First-principles data

1. WSiC₂ in P6₃mc, No. 186: PET-OMat-S (machine-learned potential) lowest optical phonon frequency at Γ (imaginary shown as negative) 57.04 cm-1
2. AlNb₂C MAX phase in P6₃/mmc, No. 194: PBEsol crystal density 6.530 g/cc, mean nearest-neighbour (NN) spacing 2.339 Å, lattice parameter a 3.089 Å, c-axis lattice parameter 13.83 Å, avg. NN distance at the Nb site (3 neighbors) 2.168 Å [experiment: density = 6.34 g/cm³ (polycrystal), a = 3.1, c = 13.8 Å (MAX phase)]
3. Sn₂Si₃C₂Ge₃ in R3m, No. 160: PBEsol (remark: doubtful: it includes the strain energy of another functional's geometry) formation energy from the elements 0.41 eV per atom
4. NbZrSi2O8 in I-4m2: rSCAN theoretical E_g 0.00 eV
5. In₂GaN₃ in P3m1, No. 156: PET-MAD-S 1.6 (machine-learned potential) shear modulus (VRH average) 64.85 GPa, Young's modulus (Voigt–Reuss–Hill average) 170.2 GPa, second-order elastic constant C11 239.7 GPa, second-order elastic constant C12 110.6 GPa, second-order elastic constant C13 94.56 GPa, second-order elastic constant C33 284.6 GPa
6. Ni₃Fe₂Mn in C2/m, No. 12: BLYP net magnetic moment μ 1.55 μ_B/atom
7. trigonal Te in P3₁21, No. 152, +2% strain applied along the [112̄0] axis: MACE-MPA-0+D3(BJ) (machine-learned potential) (remark: doubtful: it relaxed to a cell whose proportions differ from the given one's by over 8%) strain-induced change in total energy 0.732 meV per atom, σ_uniaxial (tensile > 0) 0.384 GPa
8. SiGe in Pmma, No. 51: GFN1-xTB (tight binding) (remark: without LO-TO splitting) highest optical phonon frequency at Γ 434 cm-1 [experiment: Si0.5Ge0.5 (diamond-type random alloy, Fd-3m): highest zone-centre phonon = 490 cm⁻¹ (film, 300 K, Raman scattering)]
9. TiIn₂MnO₆ in P6̄m2, No. 187, -3% [112̄0] uniaxial strain, lateral dimensions fixed: LDA (remark: doubtful) strain-induced change in total energy 10.80 meV per atom
10. AgO4I in I-42m, -2% biaxial strain in the (001) plane: vdW-DF lowest optical phonon frequency at Γ (imaginary shown as negative) 56.54 cm-1
11. ScCuOS in Pmm2: r2SCAN theoretical E_g 0.31 eV
12. SnO2 in I4/m, +0.8% uniaxial strain along [001]: PBE lattice parameter a 10.79 Å, c-axis lattice parameter 3.259 Å, crystal density 5.281 g/cc, mean nearest-neighbour (NN) spacing 2.085 Å, minimum first-shell coordination distance d_min of Sn 2.072 Å, longest Sn–neighbour distance in the first coordination sphere 2.136 Å [experiment: unstrained SnO2 (cassiterite, P42/mnm): density = 6.99 g/cm³ (gem-quality mineral)]
13. TaNb4N5 in Cm: r2SCAN formation energy from the elements -1.38 eV per atom
14. CdMnS2 in P3m1: PET-OMat-S (machine-learned potential) (remark: not the ground state; without LO-TO splitting) highest optical phonon frequency at Γ 296 cm-1
15. cubic GaN, at 4.5 GPa: PBE mean atomic volume 11.5 Å³/atom [experiment: GaN (P63mc) at ambient pressure: volume = 11.52 Å³/atom (diffraction)]
16. α-AlNaO₂, -0.5% strain applied along the [11̄00] axis: PBE total (electronic + ionic) dielectric constant 8.8